When Sc5InN6 (C2/m) is calculated with r2SCAN meta-GGA, the m_e* is 0.33 m_0. We ran DFT (PBEsol) on the (110) facet of ScInN2 (P4/mmm, #123) (t_film = 9.1 Å) and found that its avg. NN distance r_NN is 2.215 Å, its film thickness (nucleus to nucleus) is 6.942 Å and its smallest interatomic separation is 2.143 Å. When bulk SnSe2 (CdI2 type, P-3m1) is measured, the smallest direct gap is 1.62 eV (single crystal, 300 K, forbidden direct transitions, optical absorption edge). We ran HSEsol on a two-dimensional (2D) nanosheet of 1T-SnSe2 (P-3m1, #164) (3-layer-thick film) and found that its computed lowest direct bandgap is 1.541 eV. Experiment gives W2B (I4/mcm) a volume of 12.26 Å³/atom (diffraction). We ran PET-MAD-S 1.6 (machine-learned potential) on W2B (I4/mcm, #140) and found that its mean atomic volume is 12.3 Å³/atom. When Cd8Te6SeS (F-43m, #216) is calculated with DFT (PBEsol), the enthalpy of formation is -0.41 eV/atom. We ran PET-OMAD-S (machine-learned potential) on Si substituting for Al (SiAl) in CdInAlO4 (R3m, #160) (on 1 of 4 sublattice sites) and found that its ΔE_sub is 1.00 eV. When a neutral H vacancy defect (VH) (site 2 of 3) in CsLiH4SO5 (Cm, #8) (24-atom supercell) is calculated with r2SCAN meta-GGA, the net spin magnetisation per cell is 1 Bohr magnetons and the maximum spin magnetic moment on a single atom is 0.234 Bohr magnetons. When a two-dimensional (2D) nanosheet of Ge4S2SeTe (Cm, #8) (1 layer thick) is calculated with rev-vdW-DF2, the avg. NN distance r_NN is 2.506 Å, the thickness d from the bottommost to the topmost atom is 8.268 Å, the lattice parameter along the a axis is 7.768 Å and the b is 8.908 Å. Experiment gives NiTiO3 (R-3) an ordered moment of 2.25 μB (powder, for Ni, neutron diffraction). We ran HSE06 hybrid DFT on ilmenite NiTiO3 and found that its computed largest eigenvalue gap in the neighborhood of the Fermi level is 4.165 eV, its computed highest occupied to lowest unoccupied eigenvalue gap is 4.165 eV and its maximum spin magnetic moment on a single atom is 1.703 Bohr magnetons. When AlInGa2Zn2O8 (Pm) is calculated with DFT (PBEsol) (remark: doubtful), the direction-averaged hole mass m_h (harmonic mean) is 1.140 m_0. We ran DFT (PBEsol) on InGaTe2 (R-3m, #166) and found that its enthalpy of formation is -0.25 eV/atom. When Ti substituting for Nb (TiNb) in HfTaNbC3 (P3m1, #156) (on 1 of 4 sublattice sites) is calculated with WC, the N(E) within ~0.4 eV of E_F is 0.281 states/eV per atom. When PtCu5 (C2/m, #12) is calculated with r2SCAN meta-GGA, the mean atomic volume is 12.2 Å³/atom. When Hf substituting for Ti in LiLaTi2O6 (Pmm2) (1 in 8) is calculated with BLYP (remark: doubtful: it includes the strain energy of another functional's geometry), the ΔE_sub is -0.83 eV. When a neutral Sn vacancy defect (VSn) (site 1 of 2) in Si2SnGe (Pmm2, #25) (relative to the pure elements, supercell of 24 atoms) is calculated with DFT (PBEsol), the energy of formation is 1.76 eV. We ran DFT (PBEsol) on W2MoS6O3 (Cmmm) and found that its N(E) within ~0.4 eV of E_F is 0.310 states/eV per atom.